Simulation summary

r²SCAN+U run on LaY3Ti4O12 [#6] finished: Nv at 300 K = 7.7e+20 cm^-3, VB1–VB2 splitting in the spin channel of the VBM = 0.02 eV
DFT (r2SCAN) run on Pt5CdAs [#123] finished: lightness (L*) = 85, CIELAB a* = -2, b* = 4, CIE 1976 a,b chroma = 4
DFT (r2SCAN) run on ZnSeO4·H2O [C2/c] finished: conduction-band effective mass at 15° from the a axis = 0.46 m_0, electron mass parallel to the b-axis = 0.47 m_0, effective electron mass at 15° to the ab-plane normal = 0.53 m_0
r²SCAN+rVV10 run on C5HN9O4 [#14] finished: average volume per atom = 11.6 Å³/atom [experimental value: volume 12.03 Å³/atom (100 K, diffraction)]
DFT (r2SCAN) run on Ta3Nb2W4 [C2/m] finished: width of the photon-energy range with hyperbolic dispersion = 0.00 eV, mean interband ε″ (800–2500 nm) = 36
r²SCAN+rVV10 run on AgTe2S [#8] finished: 400–700 nm absorption cross section per volume of a sphere in water in the small-particle limit = 13 μm²/μm³, 700–1350 nm absorption cross section per volume of a sphere in water in the small-particle limit = 3.3 μm²/μm³
DFT (r2SCAN) run on Y4CO2N [I4/mmm] finished: bulk modulus = 157 GPa
r²SCAN+U run on Rb2NaMnF6 [#139] finished: Mn atomic magnetic moment μ(Mn) = 3.30 μ_B
DFT (r2SCAN) run on Rb6Au2S [Pnnm] finished: average volume per atom = 56.0 Å³/atom
r²SCAN+SOC run on RbLaO2 [#166] finished: VB spin splitting = 0.00 meV, spin-splitting parameter α of the valence band = 0.00 eV Å, spin-splitting energy ΔE (CB) = 0.00 meV, spin-splitting parameter α of the conduction band = 0.00 eV Å
hybrid DFT (HSE06) run on Rb2RhF6 [#164] finished: calculated band gap = 2.32 eV
r²SCAN+SOC run on Zr2Ni2InBi [#122] finished: r2SCAN band gap with spin-orbit coupling = 0.53 eV
r²SCAN+U run on TlSr2MnO5 [P4/mmm] finished: hull distance = 41 meV atom⁻¹, theoretical density = 6.90 g/cm3, SOC-corrected formation energy = -2.272 eV/atom
hybrid DFT (HSE06) run on Cs2RbCo2F7 [#44] finished: max abs(m) in Co atomic spheres = 2.64 μ_B
DFT (r2SCAN) run on Ca4ZnIn2 [#166] finished: 400–700 nm absorption cross section per volume of a sphere in water in the small-particle limit = 27 μm²/μm³, 700–1350 nm absorption cross section per volume of a sphere in water in the small-particle limit = 7.7 μm²/μm³
r²SCAN+rVV10 run on K2CdPuS4 [P2/m] finished: ⟨V_Bader⟩(K) = 20.6 Å³, ⟨V_Bader⟩(Cd) = 17.4 Å³, ⟨V_Bader⟩(Pu) = 18.9 Å³, ⟨V_Bader⟩(S) = 30.7 Å³
DFT (r2SCAN) run on Nd2Re3B6 [#15] finished: plasma frequency ωp = 2.26 eV, vF,rms = 2.48 ×10⁵ m/s, ρ0λ product = 26.3 ×10⁻¹⁶ Ω m², ħω_p,min = 1.77 eV, ħω_p (max) = 2.78 eV, ρλ product along the best axis = 18.6 ×10⁻¹⁶ Ω m²
DFT (r2SCAN) run on DyCuCd [P-62m] finished: density of states at the Fermi energy = 0.59 per eV per atom
r²SCAN+rVV10 run on AlNSeBr3 [#14] finished: unsigned quadrupole coupling constant (QCC) of N = 2.58 MHz, frequency of the uppermost N NQR line = 2.09 MHz, electric field gradient Vzz at Se = -43.5 ×10²¹ V/m², η of the EFG at Se = 0.86
DFT (r2SCAN) run on CePaN2Te [#107] finished: bulk modulus = 83 GPa
DFT (r2SCAN) run on NiCu4Zn [C2/m] finished: imaginary part of the interband dielectric function at 0.5 eV = 57, imaginary part of the interband dielectric function at 0.75 eV = 20, imaginary part of the interband dielectric function at 1 eV = 17, imaginary part of the interband dielectric function at 1.25 eV = 17, imaginary part of the interband dielectric function at 1.5 eV = 16, imaginary part of the interband dielectric function at 2 eV = 17
r²SCAN+rVV10 run on CsRb4CuSb2 [#166] finished: VB1–VB2 splitting = 0.00 eV
DFT (r2SCAN) run on Zn4B6O12Te [#217] finished: Te 5s orbital occupancy per atom = 1.8, band center ε_5s − E_VBM of occupied Te states = -10.04 eV, Te 5p orbital occupancy per atom = 5.1, band center ε_5p − E_VBM of occupied Te states = -0.98 eV
DFT (r2SCAN) run on Y2Pt2Ag [#127] finished: bulk modulus = 106 GPa